Calculated properties

* Ti$_3$GaO in Cmcm, orthorhombic: r2SCAN meta-GGA compression modulus 166 GPa
* Cd2FeOsO6 in P21/c: r2SCAN+U compression modulus 198 GPa
* CuFeO(OH)$_2$F in P2$_1$/m, monoclinic: r2SCAN+U+rVV10 compression modulus 62 GPa
* Sr2TiReO6 in Fm-3m: r2SCAN+U compression modulus 192 GPa
* Mg$_2$SnS$_4$ in I$\bar{4}$2d, tetragonal: r2SCAN+rVV10 compression modulus 48 GPa
* TaAu$_2$ in I4/mmm, tetragonal: r2SCAN meta-GGA compression modulus 182 GPa
* Be$_4$SiO$_3$N$_2$ in Cmc2$_1$, orthorhombic: r2SCAN meta-GGA compression modulus 227 GPa
* NbB$_6$ in R$\bar{3}$m, rhombohedral: r2SCAN meta-GGA compression modulus 259 GPa
* GeO in Pnma: r2SCAN+rVV10 compression modulus 37 GPa
* BeSiN$_2$ in Pmc2$_1$, orthorhombic: r2SCAN meta-GGA compression modulus 242 GPa
* Bi2O3 in P42: r2SCAN meta-GGA compression modulus 19 GPa [expt.: Bi2O3 (alpha, monoclinic, P21/c): bulk modulus = 85.4 GPa (powder, 300 K, high-pressure synchrotron XRD)]
* HfTiMnNiSi$_2$ in P2$_1$/m, monoclinic: r2SCAN+rVV10 compression modulus 160 GPa
* LiBaB8 in P4mm: r2SCAN meta-GGA compression modulus 146 GPa
* ScHfPt6 in R-3m: r2SCAN meta-GGA compression modulus 236 GPa
* Te$_2$O$_4$I in P$\bar{1}$, triclinic: r2SCAN+rVV10 compression modulus 14 GPa
* BaCuScTe$_3$ in Cmcm, orthorhombic: r2SCAN+rVV10 compression modulus 45 GPa
* MnNiCu$_2$Al$_2$ in P4/mmm, tetragonal: r2SCAN meta-GGA compression modulus 139 GPa
* InRuO$_4$ in P2/c, monoclinic: r2SCAN meta-GGA compression modulus 188 GPa
* MnCoAl in P4mm, tetragonal: r2SCAN meta-GGA compression modulus 115 GPa
* TiTaNb$_2$C$_4$ in R$\bar{3}$m, rhombohedral: r2SCAN meta-GGA compression modulus 305 GPa
* NiTeO$_4$ in P2$_1$/c, monoclinic: r2SCAN+U compression modulus 164 GPa
* Mg$_3$V$_4$(PO$_4$)$_6$ in P$\bar{1}$, triclinic: r2SCAN+U compression modulus 131 GPa
* Ba6Si2OS in P21/c: r2SCAN+rVV10 compression modulus 36 GPa
* LuTaRu$_4$Sn$_2$ in P4/mmm, tetragonal: r2SCAN meta-GGA compression modulus 208 GPa
* Fe$_9$F$_{29}$ in P6$_3$/m, hexagonal: r2SCAN+U compression modulus 21 GPa
* LaCu$_3$AlTc$_3$O$_{12}$ in R$\bar{3}$, rhombohedral: r2SCAN+U compression modulus 226 GPa
* GeV$_2$N$_4$ in Fd$\bar{3}$m, cubic: DFT (PBEsol) compression modulus 270 GPa
* Cr$_{16}$O$_{23}$ in C2, monoclinic: r2SCAN+U compression modulus 215 GPa
* Ca3SbP in R3c: r2SCAN meta-GGA compression modulus 35 GPa
* Cs5Ca10Br2Cl2F21 in C2: r2SCAN meta-GGA compression modulus 49 GPa
* Ba3Y2Ir2O12 in Pn-3m: r2SCAN meta-GGA compression modulus 145 GPa
* NaSbF$_6$ in Ia$\bar{3}$, cubic: r2SCAN meta-GGA compression modulus 29 GPa